DFT results

According to GGA-PBEsol, tetragonal InLa2Sb4 (P-4m2) has a volume per atom of 29.7 Å³ per atom. At the r²SCAN level, rhombohedral Bi3Sc4Se (R-3m) shows a volume per atom of 25.3 Å³ per atom. According to r²SCANh, monoclinic Fe2MgCu3O8 (C2/m) has a volume per atom of 10.1 Å³ per atom. At the r²SCAN level, tetragonal ordered Mg0.5Cd0.25Zn0.25Se (I-4) shows a volume per atom of 25.9 Å³ per atom. At the r²SCAN level, orthorhombic Ga4Sr2Ba (Immm) shows a volume per atom of 30.3 Å³ per atom. According to r²SCAN, tetragonal MoSc2 (P4/nmm) has a volume per atom of 21.4 Å³ per atom. At the HSE level, tetragonal CdLi2GeTe4 (I-42m) shows a volume per atom of 31.1 Å³ per atom. According to r²SCAN, orthorhombic Ba11C2N10 (Pnn2) has a volume per atom of 23.6 Å³ per atom. According to r²SCAN, hexagonal CuZr5Sb3 (P63/mcm) has a volume per atom of 20.8 Å³ per atom. At the r²SCAN level, tetragonal Zn2CuMo (P4/mmm) shows a volume per atom of 13.6 Å³ per atom. At the HSEsol level, tetragonal BeGeAs2 (I-42d) shows a volume per atom of 19.3 Å³ per atom. According to r²SCAN+rVV10, RbCu2TaTe4 (Ama2) has a volume per atom of 30.9 Å³ per atom. According to HSE, monoclinic LaP7 (P21/c) has a volume per atom of 20.3 Å³ per atom. At the r²SCAN level, monoclinic Zn2Li3SbO6 (C2/m) shows a volume per atom of 9.6 Å³ per atom. According to r²SCAN, trigonal InCu3Te4 (P3m1) has a volume per atom of 27.8 Å³ per atom. At the HSE level, Cu3PSe3S (Cm) shows a volume per atom of 20.0 Å³ per atom. At the r²SCAN level, rhombohedral Ni3Mg2Si (R-3m) shows a volume per atom of 12.9 Å³ per atom. According to r²SCAN, monoclinic Al2Zn2S5 (C2) has a volume per atom of 20.7 Å³ per atom. At the r²SCAN level, trigonal CuCoHf2Ge2 (P3m1) shows a volume per atom of 15.7 Å³ per atom. Measurements on FeO2H (Cmcm) find a volume of 9.26 Å³/atom (diffraction). According to r²SCAN+U, gamma-iron(III) oxyhydroxide (Cmcm) has a volume per atom of 8.8 Å³ per atom. At the r²SCAN level, tetragonal Ru2MgSi2 (I4/mmm) shows a volume per atom of 15.7 Å³ per atom. At the r²SCAN level, rhombohedral NbSc6O12 (R-3) shows a volume per atom of 11.4 Å³ per atom. According to r²SCAN, hexagonal ZnNi3Mg2 (P63/mmc) has a volume per atom of 13.4 Å³ per atom. At the r²SCAN level, cubic AgCu4Ti (F-43m) shows a volume per atom of 13.2 Å³ per atom.